Calculated properties

crystal	symmetry	system	functional	remark	result	expt.
C4H4N6S2	C2/c	at 2 GPa	HSE06+D3(BJ)	doubtful	hole mass (harmonic mean over directions) 6.217 m_e	-
Ru2CoPt4Ti	P4/mmm	-	HISS	not the ground state	net magnetic moment 0.78 μB/atom	-
C$_6$H$_{11}$NO$_5$	P1, triclinic	at 4 GPa	DFT-LDA	-	computed smallest direct gap 4.497 eV	-
Sr$_2$Ag$_2$PSb	P$\bar{6}$m2, hexagonal	-	AM05	-	density of states within about 0.2 eV of the Fermi level 0.050 states/eV per atom	-
AuCd$_2$	Immm, orthorhombic	-	r2SCAN meta-GGA	-	volume 19.9 Å³/atom	-
C$_{22}$H$_{14}$ (pentacene)	P$\bar{1}$, triclinic	at 0.5 GPa	r2SCAN+D3(BJ)	doubtful: the cell isn't fully relaxed	volume 8.7 Å³/atom	C22H14 (P-1) at ambient pressure: volume = 9.68 Å³/atom (293 K, diffraction)
Al3AuO6	P-1	at 2 GPa	DFT-LDA	-	computed band gap 1.61 eV	-
post-aragonite CaCO3	Pmmn	at 4 GPa	AM05	doubtful	mean electron effective mass 1.86 m_e	-
PdAg$_2$Zn$_2$	R$\bar{3}$m, rhombohedral	-	DFT (PBEsol)	-	volume 14.9 Å³/atom	-
rocksalt yttrium antimonide	-	-	r2SCAN meta-GGA	-	bulk modulus 64 GPa	bulk modulus = 58 GPa (synchrotron powder X-ray diffraction under pressure)
Mg$_4$Zn$_3$O$_7$	R$\bar{3}$m, rhombohedral	R-3m order with 43% unlike pairs	DFT (PBEsol)	-	formation energy -2.21 eV/atom	-
Zr$_2$VS$_4$Se$_2$	P3m1, trigonal	at 2 GPa	rev-vdW-DF2	-	volume 20.9 Å³/atom	-
CuInSn	F-43m	-1% uniaxial strain along [100]	r2SCAN meta-GGA	-	volume 21.4 Å³/atom	-
Sc$_2$Se$_3$ (scandium(III) selenide)	Pnma, orthorhombic	-	rev-vdW-DF2	-	bulk modulus 78 GPa	-
L12 Fe$_3$Ga	Pm$\bar{3}$m, cubic	-2.25% uniaxial strain along [111]	WC	-	orbital moment of the most magnetic element 0.074 μB; energy relative to the unstrained cell 6.743 meV/atom; uniaxial stress, positive in tension -7.499 GPa	-
Ge$_9$Sn	I$\bar{4}$, tetragonal	+0.8% biaxial strain in the (001) plane	HSE06 hybrid DFT	doubtful	computed smallest direct gap 0.387 eV	Ge0.9Sn0.1 (alloy, Fd-3m): smallest direct gap = 0.53 eV (film, 59 nm, 82 K, photovoltage spectroscopy)
B5N4As	Imm2	-	vdW-DF3-opt1	-	density of states within about 0.2 eV of the Fermi level 0.021 states/eV per atom	-
Cu2MnGeSe4	I-42m	-	r2SCAN meta-GGA	-	formation energy -0.46 eV/atom	-
Sr$_3$Sc$_2$O$_5$Te	P4/mmm, tetragonal	-	DFT (PBEsol)	-	elastic constant C33 110.0 GPa; elastic constant C44 41.12 GPa; Poisson's ratio (Hill average) 0.271; longitudinal speed of sound in a polycrystal 5.530 km/s; transverse speed of sound in a polycrystal 3.100 km/s; elastic Debye temperature 399.8 K	-
MnFe2PtPd2	P2/m	-	r2SCAN meta-GGA	not the ground state	density of states within about 0.2 eV of the Fermi level 0.530 states/eV per atom; spin polarisation near the Fermi level -46.72 %; largest spin moment on one atom 3.918 μB	-
ZnTe (zinc telluride)	R$\bar{3}$m, rhombohedral	-	HSE12s	doubtful	mean electron effective mass 0.20 m_e	ZnTe (cubic (Td), F-43m): electron mass = 0.12 m_e (single crystal)
Au2CoGeS4	Pmn21	spins alternating (001) planes	DFT (PBEsol)	-	density of states within about 0.4 eV of the Fermi level 0.509 states/eV per atom; largest spin moment on one atom 1.617 μB; energy relative to the ferromagnetic start -31.27 meV per Co atom	-
Ir2CoPdSi2	P3m1	-2% biaxial strain in the (0001) plane	HSEsol	-	density of states within about 0.4 eV of the Fermi level 0.283 states/eV per atom; spin polarisation near the Fermi level -12.83 %; largest spin moment on one atom 2.138 μB	-
TaWB	P4/mbm, tetragonal	-	DFT (PBEsol)	-	formation energy -0.48 eV/atom	-